Calculated properties

OZn (#186) by PBE0@PBE => computed band gap 3.21 eV; vs experiment: OZn (wurtzite, P63mc): band gap 3.37 eV
Ag2Li (#189), uniaxial strain ∥ [1-100]: -3.6% by RPBE => computed band gap 0.00 eV
YNbO4 (P-4m2) by GW (G0W0@PBE) => computed band gap 2.77 eV; vs experiment: YNbO4 (monoclinic fergusonite, C2/c): band gap 4.55 eV (powder, UV-vis diffuse reflectance)
Hf2ZrNbO8 (Pmm2), +1.2% uniaxial strain along [001] by DFT-PBE => computed band gap 0.00 eV
F3N3Pb2Sn2 (#47) by DFT-HSE06 => computed band gap 0.72 eV
PbSeTeZn (#160) by r2SCAN0 => computed band gap 2.20 eV
MgO by GW (G0W0@PBE) => computed band gap 7.34 eV; vs experiment: band gap 7.7 eV (rock salt)
H4Mg3O5 (#164) by HSE06@PBE => computed band gap 5.67 eV
ordered Ta0.25Nb0.75P (#9), ordered, space group Cc, 38% unlike pairs by DFT-PBEsol => computed band gap 0.00 eV
Nd2O2Sb (#139), under biaxial strain of +2% in the (110) plane, other dimensions fixed by DFT-PBE => computed band gap 0.00 eV
CdCsSe3Y (#63), +1% equibiaxial strain in (010) by DFT-PBE => computed band gap 2.09 eV; vs experiment: CdCsSe3Y (Cmcm): optical gap 2.54 eV (for light along the 11.1 Å axis, at an unstated temperature, by optical absorption, on a single crystal)
SSe2 (#5), -2% equibiaxial strain in (001) by HSE06@PBE => computed band gap 1.40 eV
Si4TaTi3 (#47), +1.2% equibiaxial strain in (100) by DFT-PBEsol => computed band gap 0.00 eV
wurtzite InP (P63mc) by DFT-HSE06 => computed band gap 1.10 eV; vs experiment: InP (P63mc): band gap 1.42 eV (nanostructure, 300 K, photoluminescence)
AlAs6Ga6Sb (#8), +1.6% equibiaxial strain in (001) by HSE06@PBE => computed band gap 0.84 eV
zinc-blende SZn by DFT-r2SCAN => computed band gap 2.72 eV; vs experiment: band gap 3.8 eV (cubic, single crystal)
Al2Mg (#63), with the lattice vectors of InAl2 by WC => computed band gap 0.00 eV
ordered PtGe0.5Si0.5 (#26), +3.38% shear deformation between [001] and [100] by RPBE => computed band gap 0.00 eV
InTe (#12) by PBE0 (remark: doubtful: the step to a band edge, which was taken from another method's bands, may not hold here) => computed band gap 1.07 eV; vs experiment: InTe (I4/mcm): band gap 0.22 eV (polycrystal, optical absorption)
HfWSSe3 (P3m1) by rev-vdW-DF2 => computed band gap 0.00 eV
wurtzite CSi by GW (G0W0@PBE) => computed band gap 3.13 eV; vs experiment: band gap 3.33 eV (optical)
ordered Cd0.2Zn0.8S (#160) by PBE0 => computed band gap 3.41 eV; vs experiment: Cd0.2Zn0.8S (alloy, F-43m): band gap 3.25 eV (film, 190 nm, optical absorption)
BiSbTe3, sheet by DFT (LDA) => computed band gap 0.40 eV
MoS8V2W (#25), +1.5% equibiaxial strain in (010) by PBE+D3(BJ) => computed band gap 0.00 eV